TlCu5V3O13 (P-1): calculated and measured properties

Volume: calculated: r²SCAN 12.1 Å³/atom; r2SCAN+U 12.18 Å³/atom | measured: 12.24 Å³/atom (diffraction)